PBE+D3(BJ) predicts that AuF$_4$In (Cmmm) has a cell volume per atom of 17 Å3/atom.
vdW-DF gives Ba2CaWO6 (I4/m) (-4.5% biaxial strain in the (110) plane) a computed lowest direct band-gap energy E$_{dir}$ of 2.904 eV. Experimentally, unstrained Ba2CaWO6 (I4/m) has an optical gap of 3.6 eV (at room temperature, from the onset of optical absorption).
DFT (PBEsol) gives Na$_6$OS$_5$ (P31m) (-1% biaxial strain parallel to (0001)) a lowest ω$_{opt}$(Γ) (< 0 if imaginary) of 44.61 cm-1.
DFT (PBEsol) predicts that monoclinic potassium hexabromostannate(IV) (-0.5% biaxial strain parallel to (001)) has an average electron effective mass of 0.55 m_0.
DFT (PBEsol) predicts that In4AlN5 (C2/m) (+2% biaxial strain in the (001) plane, other dimensions held) (remark: doubtful: the gap is so narrow that the bands may be inverted) has an average electron effective mass of 0.08 m_0.
SevenNet-l3i5 (machine-learned potential) predicts that Br$_2$P$_2$PtV$_2$ (C2/m) has a formation energy of -0.6 eV atom⁻¹.
DFT (PBEsol) predicts that GeHfO3 (Pm-3m) has a density of 7.458 g/cm³, an average distance from each atom to its closest neighbor of 2.195 Å, a unit cell dimension a of 4.053 Å and a mean distance d$_{avg}$ of the 6 nearest atoms from the Hf site of 2.027 Å.
SevenNet-0 (machine-learned potential) predicts that Cd4HgZnS6 (Cm) has a lowest ω$_{opt}$(Γ) (< 0 if imaginary) of 28.67 cm-1.
DFT (PBEsol) predicts that wurtzite gallium mononitride has a stiffness matrix element C33 of 383.2 GPa, a stiffness matrix element C44 of 92.19 GPa, a Poisson's ratio from the Hill-averaged bulk and shear moduli of 0.259, a theoretical Vickers hardness (H$_v$, empirical model) of 16.34 GPa, a polycrystalline longitudinal sound velocity of 7.377 km/s and a transverse wave speed c$_T$ in a polycrystalline solid of 4.205 km/s. Experiment gives GaN (P63mc) a C33 of 398 GPa (wurtzite, single crystal, bulk), a C44 of 105 GPa (298 K), a Poisson's ratio of 0.23 (wurtzite), a microindentation hardness of 10.2 GPa (wurtzite), a longitudinal speed of sound of 8 km/s (wurtzite) and a transverse speed of sound of 4.44 km/s (from the single-crystal elastic constants).
DFT-LDA predicts that O$_9$SnSr$_3$Ti$_2$ (P4/mmm) (remark: doubtful) has a reciprocal of the direction-averaged inverse hole effective mass of 1.151 m_0.
GLLB-SC gives K2AuAs (Cmcm) (ε_biax = +2% in the (001) plane, all other strains zero) (remark: doubtful) a reciprocal of the direction-averaged inverse hole effective mass of 1.948 m_0.
HSE06@PBE gives As$_3$Ga$_5$P$_2$ (Imm2) a computed band gap of 1.8 eV. Experimentally, GaAs0.6P0.4 (alloy, F-43m) has a band gap of 1.91 eV (300 K).
r2SCAN+rVV10 predicts that CoH$_3$Sn (Cmcm) (under 4 GPa) has a DOS near E$_F$ (about ±0.2 eV) of 0.319 states/eV per atom.
DFT (PBEsol) predicts that CdS$_4$Zn$_3$ (P3m1) has a computed band gap of 1.4 eV. Measurements on Cd0.25Zn0.75S (alloy, P63mc) find a band gap of 3.2 eV (film, optical absorption).
r2SCAN meta-GGA gives O$_6$Pt$_3$Zn (Cmmm) a cell volume per atom of 11 Å3/atom.
PW91 predicts that TiNb4C2N3 (R-3m) (at 5 GPa) (remark: doubtful) has a DOS near E$_F$ (about ±0.2 eV) of 0.391 states/eV per atom.
DFT (PBEsol) predicts that LaTiNS2 (I212121) has a density of 5.032 g/cm³, an average distance from each atom to its closest neighbor of 2.306 Å, a unit cell dimension a of 6.086 Å, a unit cell dimension b of 6.163 Å, a lattice parameter c of 9.321 Å and a mean distance d$_{avg}$ of the 2 nearest atoms from the S site of 2.473 Å.
PBE+U gives Ca$_4$Co$_2$O$_7$ (Cmce) a largest single-site spin moment (m$_{max}$) of 2.990 μB.
PET-OMAD-S (machine-learned potential) gives a two-dimensional (2D) nanosheet of plumbous bromide (remark: without LO-TO splitting) a maximum zone-center phonon frequency (no LO-TO splitting) of 136 cm-1.
r2SCAN meta-GGA predicts that LaFeSi (P4/nmm) (-4.5% uniaxial strain along [001]) has a lowest ω$_{opt}$(Γ) (< 0 if imaginary) of 98.40 cm-1.
r2SCAN+D3(BJ) gives S$_4$Te$_4$TiW$_3$ (Pm) a density of 7.701 g/cm³, an average distance from each atom to its closest neighbor of 2.516 Å, a unit cell dimension a of 6.141 Å, a unit cell dimension b of 3.281 Å, a lattice parameter c of 13.25 Å and a β (conventional cell) of 91.05 °.
r2SCAN meta-GGA predicts that InBi (R-3m) has an electronic DOS g(E$_F$) of 0.555 states/eV per atom, a mean Fermi speed of 12.19 10⁵ m/s and a relative energy vs. the F$\bar{4}$3m polymorph of 215.6 meV atom⁻¹.
DFT (PBE) gives Cu3AuBr4 (I4/mmm) a cell volume per atom of 21 Å3/atom.
DFT-LDA predicts that Cd4Te3Se (P-43m) (+1.5% biaxial strain in the (111) plane) (remark: without LO-TO splitting) has a maximum zone-center phonon frequency (no LO-TO splitting) of 170 cm-1.
HSE06 hybrid DFT predicts that a two-dimensional (2D) nanosheet of GaInSe$_2$ has an electron affinity (EA) of 4.1 eV.
DFT (PBEsol) gives InLiO$_4$Sn (Pmc2$_1$) (remark: doubtful: it includes the strain energy of another functional's geometry) a formation energy of -1.8 eV atom⁻¹.
PW91 predicts that AuBiSeTe (R3m) has a DOS near E$_F$ (about ±0.2 eV) of 0.285 states/eV per atom and a mean Fermi speed of 6.660 10⁵ m/s.
r2SCAN meta-GGA predicts that C$_2$TaZr (P4/mmm) has a formation energy of -0.9 eV atom⁻¹.
DFT (PBEsol) predicts that AsGa$_4$Sb$_3$ (P$\bar{4}$3m) has a unit cell dimension a of 6.010 Å, a density of 5.500 g/cm³, an average distance from each atom to its closest neighbor of 2.559 Å, a shortest bond length from Sb to its first coordination sphere of 2.633 Å and a distance from antimony to the furthest atom in its first coordination sphere of 2.633 Å.
Stillinger-Weber (force field) predicts that CdHgSeTe (P3m1) has an arithmetic mean of the Voigt and Reuss shear moduli of 20.36 GPa, a VRH Young's modulus of 53.35 GPa, a stiffness matrix element C11 of 74.38 GPa, a stiffness matrix element C12 of 33.24 GPa, a stiffness matrix element C13 of 31.49 GPa and a stiffness matrix element C33 of 80.99 GPa.
PET-OMat-S (machine-learned potential) gives CuGaO2 (Cmc21) (at 7.5 GPa) a cell volume per atom of 11 Å3/atom. Measurements on CuGaO2 (R-3m) at ambient pressure find a volume of 11.32 Å³/atom (diffraction).
DFT (PBEsol) gives ScAl2N3 (P63mc) (on the lattice of GaAl2N3) a total (electronic + ionic) dielectric constant of 10.